rhombohedral KRb2Cu3As2 [R-3m, #166]
functional: HSE06 hybrid DFT
calculated band gap: 2.06 eV

tetragonal B4P2AsSb [P-4m2, #115], -1.5% uniaxial strain parallel to [001]
functional: DFT (PBEsol)
atomic volume: 13.4 Å³/atom

CaB2Te4 [Cccm]
functional: HSE06 hybrid DFT
effective mass of electrons: 0.36 m_0

tetragonal Au2CdSiTe4 [I-4, #82]
functional: r2SCAN meta-GGA
atomic volume: 30.9 Å³/atom

tetragonal LaRu2Si2B [P4/mmm, #123]
functional: DFT (PBEsol)
lowest zone-centre optic mode frequency (negative when imaginary): 112.6 cm⁻¹
ρph(300 K) in the ab plane: 36.37 uOhm cm
c-axis ρe-ph at 300 K: 15.61 uOhm cm
λe-ph: 0.374
electronic MFP λe (T = 300 K): 6.972 nm

monoclinic ordered In2Se2.5S0.5 [Cm, #8]
functional: r2SCAN+D3(BJ)-ATM
ΔEf: -0.69 eV atom⁻¹

rhombohedral MoAu4 [R-3m, #166]
functional: MACE-MPA-0 (machine-learned potential)
lowest zone-centre optic mode frequency (negative when imaginary): 29.51 cm⁻¹

rhombohedral La3Zn3Si2Ge [R32, #155]
functional: HSE06 hybrid DFT
atomic volume: 22.9 Å³/atom

orthorhombic Sr2MnO3 [Immm, #71]
functional: PBEsol+SOC
net magnetization: 0.57 μ_B/atom

orthorhombic Be4SO3 [Amm2, #38], (001)-plane biaxial strain: -1%
functional: optB86b-vdW
strain energy per atom: 1.988 meV per atom
average in-plane stress (tensile positive): -3.320 GPa

hexagonal CaPdO3 [P6_322, #182]
functional: DFT (PBEsol)
ΔEf: -1.55 eV atom⁻¹

tetragonal In2SbBi [I-42d, #122]
functional: PET-MAD-S 1.6+D3(BJ) (machine-learned potential)
atomic volume: 36.0 Å³/atom

1T-PdSe2, -1% uniaxial strain parallel to [0001]
functional: DFT-LDA
lowest zone-centre optic mode frequency (negative when imaginary): 115.7 cm⁻¹

Cd2Ga2O5 [R3m]
functional: DFT-LDA
remark: doubtful: it includes the strain energy of another functional's geometry
ΔEf: -1.67 eV atom⁻¹

rhombohedral Sn2O3 [R-3, #148]
functional: DFT-LDA
remark: doubtful: it relaxed to a cell whose proportions differ from the given one's by over 8%; without LO-TO splitting
highest-frequency Γ mode without LO–TO splitting: 615 cm⁻¹

monoclinic TiSn3S8 [P2/m, #10]
functional: rVV10
compression modulus: 37 GPa

InGa3P3Sb [R3m]
functional: MACE-MPA-0 (machine-learned potential)
ΔEf: -0.23 eV atom⁻¹

monoclinic InGa2NAs2 [Cm, #8]
functional: PET-OMAD-S (machine-learned potential)
atomic volume: 19.7 Å³/atom

cubic KBaSb [F-43m, #216]
functional: DFT (PBEsol)
compression modulus: 21 GPa

tetragonal AgAl3As2Se2 [P-4m2, #115]
functional: r2SCAN+SOC
effective mass of electrons: 0.16 m_0

trigonal ordered BeCd0.5Zn0.5O2 [P3m1, #156]
functional: r2SCAN+D3(BJ)-ATM
atomic volume: 10.0 Å³/atom

tetragonal ordered Sr0.5Ca0.5Ag [P4/mmm, #123]
functional: DFT (PBEsol)
lowest zone-centre optic mode frequency (negative when imaginary): 66.45 cm⁻¹
ρph(300 K) in the ab plane: 13.86 uOhm cm
c-axis ρe-ph at 300 K: 13.99 uOhm cm
λe-ph: 0.361
electronic MFP λe (T = 300 K): 8.777 nm

cubic ZrAgZn2 [F-43m, #216]
functional: HSE06 hybrid DFT
remark: without LO-TO splitting
highest-frequency Γ mode without LO–TO splitting: 199 cm⁻¹

S [Cmcm], at 4 GPa
functional: DFT-LDA
atomic volume: 18.7 Å³/atom
experiment: S (Fddd) at ambient pressure: volume = 25.32 Å³/atom (diffraction)